First-principles data

1. CaSnTeO<sub>6</sub> in P312, trigonal: HSE06 computed band gap 4.62 eV
2. GaSe in P-6m2, hexagonal: HSE06 computed band gap 1.85 eV [expt.: band gap 2.0 eV (300 K)]
3. Ti$_2$CdCaO$_6$ in R3, No. 146: G0W0 with spin-orbit coupling computed band gap 5.33 eV
4. Cs<sub>2</sub>K<sub>2</sub>OBr<sub>2</sub> in I4/mmm, tetragonal: HSE06 computed band gap 2.51 eV
5. Ge<sub>2</sub>TeSe in R-3m, rhombohedral: HSE06 computed band gap 0.49 eV
6. orthorhombic InS in Pnnm, orthorhombic: HSE06 computed band gap 1.52 eV [expt.: band gap 2.07 eV (β, orthorhombic, indirect)]
7. BiScO<sub>3</sub> in R3c, rhombohedral: G0W0 with spin-orbit coupling computed band gap 4.06 eV
8. Cd<sub>7</sub>ZnIn<sub>16</sub>Br<sub>32</sub> in C2/m, monoclinic: HSEsol computed band gap 2.51 eV
9. Cu<sub>8</sub>Al<sub>7</sub>ZrO<sub>16</sub> in R-3m, rhombohedral: B3LYP computed band gap 0.00 eV
10. Ca<sub>4</sub>TiSn<sub>3</sub>Si<sub>4</sub>O<sub>20</sub> in P-1, triclinic: HSE06 computed band gap 5.19 eV
11. Lu<sub>2</sub>Be<sub>2</sub>GeO<sub>7</sub> in P-42<sub>1</sub>m, tetragonal: HSE06 computed band gap 6.19 eV
12. Ni6ZnSb in P-6m2: r2SCAN computed band gap 0.00 eV
13. K<sub>2</sub>AuSb in Cmcm, orthorhombic: G0W0 with spin-orbit coupling computed band gap 1.78 eV
14. MnCo in Pm-3m: r2SCAN computed band gap 0.00 eV
15. SiS<sub>4</sub>O<sub>14</sub> in P2<sub>1</sub>/c, monoclinic: HSE06 computed band gap 7.40 eV
16. TbCoSi in P4/nmm, tetragonal: r2SCAN (remark: 4f levels left out) computed band gap 0.00 eV